At the DFT (r2SCAN) level, ThMgIr intermetallic in P-62m shows a total magnetic moment per atom of 0.00 μB per atom. According to r2SCAN+rVV10, La<sub>4</sub>PSe<sub>3</sub> in I4/mmm has a mean atomic volume of 27.9 Å³ per atom. At the DFT (r2SCAN) level, Sr<sub>3</sub>Cu<sub>4</sub>P<sub>4</sub>F<sub>2</sub> in I4/mmm shows a crystallographic density D<sub>x</sub> of 5.12 g/cm3, an E<sub>hull</sub> (compound itself excluded from the hull) of -10 meV per atom, a crystal binding energy relative to isolated atoms of 4.29 eV/atom and a density of states at the Fermi level of 0.33 per eV per atom. According to DFT (r2SCAN), MgTiN2 in R-3m has a theoretical E<sub>g</sub>^dir of 1.72 eV. At the rev-vdW-DF2 level, Zn2OF2 in C2/c shows a total magnetic moment per atom of 0.00 μB per atom. At the GW (G0W0@r2SCAN) level, RbNb(PO<sub>4</sub>)<sub>2</sub> in R-3 shows a theoretical E<sub>g</sub> of 5.71 eV. Experiment gives GaO(OH) (Pnma) a band gap of 4.9 eV (nanostructure, UV-vis absorption). At the r2SCAN+rVV10 level, GaO(OH) in R3m shows a theoretical E<sub>g</sub> of 4.41 eV. At the hybrid DFT (HSE06) level, NaIn(CO<sub>3</sub>)<sub>2</sub> in Pbca shows a total magnetic moment per atom of 0.00 μB per atom.